- Nb3Al3C (Fd-3m, cubic): DFT (r2SCAN) magnetic moment 0.0 μB per atom
- La3CuO6 (P2/m): r2SCAN+U formation energy -3.0 eV per atom
- Hf2ZrC3 (P-3m1, trigonal): HSE06, intrinsic part, bands filled at 300 K spin Hall conductivity in HSE06 -364 ħ/e S/cm, spin Hall conductivity in HSE06 with the spin along its own flow 2 ħ/e S/cm
- Ca4Te3S (R3m, rhombohedral): DFT (r2SCAN) formation energy -1.7 eV per atom
- SrSnTeO6 (P312, trigonal): DFT (r2SCAN) lattice thermal conductivity along a at 300 K by the Boltzmann equation in r2SCAN 9.95 W/(m K), lattice thermal conductivity along b at 300 K by the Boltzmann equation in r2SCAN 9.95 W/(m K), lattice thermal conductivity along c at 300 K by the Boltzmann equation in r2SCAN 4.34 W/(m K), free path beyond which half of the heat is carried at 300 K by the Boltzmann equation in r2SCAN 36.4 nm, mean lattice thermal conductivity with one isotope of each element at 300 K by the Boltzmann equation in r2SCAN 8.21 W/(m K), share of the heat-carrying phonons' scattering that is by four-phonon collisions at 300 K by the Boltzmann equation in r2SCAN 5.1 %
- Sr2Ti3O8 (C2/m, monoclinic): G0W0 with spin-orbit coupling computed band gap 3.7 eV
- Nb2Fe3Al (P63/mmc), (10-11) surface: DFT (r2SCAN) surface energy 2.6 J/m²
- BaSr2Y2Cu2PtO10 (Cm, monoclinic): hybrid DFT (HSE06) (remark: without scattering by spins) lattice thermal conductivity along a at 300 K by the Boltzmann equation in HSE06 1.73 W/(m K), lattice thermal conductivity along b at 300 K by the Boltzmann equation in HSE06 2.38 W/(m K), lattice thermal conductivity along c at 300 K by the Boltzmann equation in HSE06 2.23 W/(m K), mean lattice thermal conductivity with one isotope of each element at 300 K by the Boltzmann equation in HSE06 2.07 W/(m K), lattice thermal conductivity in its best direction at 300 K by the Boltzmann equation in HSE06 2.38 W/(m K)
- Ta3SiC (Cmcm): DFT (r2SCAN) density 13.68 g/cm³, energy above competing phases 12 meV/atom, cohesive energy 7.87 eV/atom, states at Fermi level 0.40 per eV per atom
- CrSCl (Pmmn): Boltzmann equation in r2SCAN+rVV10 (remark: without scattering by spins) ratio of the lattice thermal conductivity in r2SCAN with dispersion forces at 300 K in the best direction to that in the worst 23.2, lattice thermal conductivity in its worst direction at 300 K by the Boltzmann equation in r2SCAN 1.40 W/(m K), mean lattice thermal conductivity at 300 K by the Boltzmann equation in r2SCAN 15.67 W/(m K)
- CuIn5Se4S4 (C2, monoclinic), temperature: 300: Boltzmann equation in r2SCAN mean lattice thermal conductivity at 300 K by the Boltzmann equation in r2SCAN 4.01 W/(m K), lattice thermal conductivity in its worst direction at 300 K by the Boltzmann equation in r2SCAN 3.59 W/(m K), ratio of the best direction's lattice thermal conductivity to the worst's at 300 K by the Boltzmann equation in r2SCAN 1.30, mean width of the phonons, as a share of their frequency, at 300 K by the Boltzmann equation in r2SCAN 1.34 %, share of the lattice thermal conductivity that is tunnelling between modes at 300 K by the Boltzmann equation in r2SCAN 2.12 %
- Hf2GeC (P63/mmc, hexagonal): DFT (r2SCAN) magnetic moment 0.0 μB per atom
- Li2SrSnO4 (I-42m, tetragonal): r2SCAN+rVV10 magnetic moment 0.0 μB per atom
- Na4SnO4 (P-1, triclinic), (110) facet: r2SCAN+rVV10 surface energy 0.7 J/m²
- triclinic CuV2O6: r2SCAN+U+rVV10 largest atomic moment 0.71 μB, magnetisation 0.00 T, lead of parallel spins over the best other order -6 meV per magnetic atom; vs measured: ordered moment 0.72 μB (for Cu, assuming one of two possible magnetic structures, extrapolated to 0 K, by neutron diffraction, on a powder)
- PbSc2Se4 (Pnma, orthorhombic): r2SCAN+rVV10 electrons' distance to the next band at their edge 0.00 eV, holes' least distance to the next band, among the states near their edge 0.00 eV, hole mass in the lightest direction 0.61 mₑ, hole mass in the heaviest direction 1.84 mₑ, distance from the holes' edge to the other spin's 0.00 eV, holes' distance to the next band at their edge 0.17 eV
- HfAs2 (Pnma, orthorhombic): DFT (r2SCAN) density 9.66 g/cm³, energy above competing phases -29 meV/atom, cohesive energy 4.88 eV/atom, states at Fermi level 0.09 per eV per atom
- Hf3ZnN (Cmcm, orthorhombic): r2SCAN+rVV10 shear modulus 105 GPa, Young's modulus 260 GPa
- YGe3 (Cmcm, orthorhombic), (041) facet: DFT (PBEsol) work function 4.3 eV
- chalcopyrite AgGaTe2: strained cells' stresses (r2SCAN+rVV10) longitudinal modulus, as AMSET was given it 73 GPa
- ZrSnSe4 (P-3m1, trigonal): DFT (r2SCAN) volume 27 Å³ per atom
- SiTe2 (C2/c, monoclinic), temperature: 600, bands: hse06, carriers: holes, doping: 19: strained cells' stresses (r2SCAN+rVV10) longitudinal modulus, as AMSET was given it 39 GPa
- LiCoPO4 (Cc): derived from displacements and Berry phases for the dielectric response (r2SCAN+U) mean frequency of the polar vibrations 294 cm⁻¹
- Ba2SrIr (Cmcm, orthorhombic): r2SCAN+rVV10 volume 39 Å³ per atom